formula & symmetry & case & method & remark & result & observed \\
\hline
orthorhombic Ti$_2$CN & No. 59 & uniaxial strain ∥ [010]: +0.8% & GGA-PBEsol & - & atomic volume 9.6 Å^3/atom & - \\
AlB2-type VB$_2$ & No. 191 & - & r²SCAN & - & formation energy from the elements -0.77 eV atom⁻¹ & formation enthalpy = -212 kJ/mol, or -0.733 eV per atom (at 298 K, by solute-solvent drop calorimetry) \\
tetragonal intermetallic CoNiZnSn & No. 99 & biaxial ε$_∥$ = -2.4%, (001) plane & GGA-PBEsol & - & D(E) averaged from about 0.2 eV below to about 0.2 eV above E$_F$ 0.599 states/eV per atom; spin polarization near the Fermi level -5.10 %; maximum atom-resolved spin moment 0.632 Bohr magnetons & - \\
monoclinic ordered WS$_{1.75}$Se$_{0.25}$ & No. 6 & uniaxial strain ∥ [010]: +0.5% & PBE+D3(BJ) & - & direction-averaged hole mass m$_h$ (harmonic mean) 0.651 m0; energy relative to the unstrained structure 0.272 meV atom⁻¹; axial stress under uniaxial loading (tensile positive) 1.151 GPa & - \\
monoclinic ordered Ga$_{0.25}$Al$_{0.75}$As & No. 8 & Cm ordered phase, 42% dissimilar pairs & GGA-PBEsol & - & atomic volume 22.9 Å^3/atom & - \\
tetragonal ordered Sc$_{0.5}$Al$_{0.5}$N & No. 123 & biaxial ε$_∥$ = +1.2%, (100) plane & GGA-PBEsol & - & unit-cell edge length c 4.367 Å; crystal density 4.091 g/cm3; mean nearest-neighbour distance 2.155 Å; minimum first-shell coordination distance d$_{min}$ of Al 2.155 Å; longest Al–neighbour distance in the first coordination sphere 2.183 Å; perpendicular strain ε$_⊥$ along the (100) normal -0.461 % & - \\
Cd4Se3S & Pm-3m & +2% biaxial strain in the (001) plane & RPBE & - & energy relative to the unstrained structure 5.238 meV atom⁻¹; half-trace of the in-plane stress tensor (compression negative) 1.678 GPa & - \\
CeB3C3 & R3m & - & GGA-PBEsol & - & maximum atom-resolved spin moment 0.105 Bohr magnetons & - \\
cubic K$_2$SiF$_6$ & No. 225 & biaxial ε$_∥$ = +1%, (111) plane & LDA & - & atomic volume 13.3 Å^3/atom & unstrained K2SiF6 (Fm-3m): volume = 14.99 Å³/atom (diffraction) \\
CuAlTi2O6 & R3 & -1.2% biaxial strain in the (0001) plane & r²SCAN & doubtful & static relative permittivity 24.9 & - \\
monoclinic ordered Ba$_{0.5}$Ca$_{0.5}$Cd$_2$Sb$_2$ & No. 10 & uniaxial strain ∥ [010]: +1.5% & GGA-PBE & - & energy relative to the unstrained structure 1.208 meV atom⁻¹; axial stress under uniaxial loading (tensile positive) 0.806 GPa & - \\
cubic Si$_5$C$_3$ & No. 215 & biaxial ε$_∥$ = -1.5%, (001) plane & non-SCC DFTB (tight binding) & - & atomic volume 14.7 Å^3/atom & - \\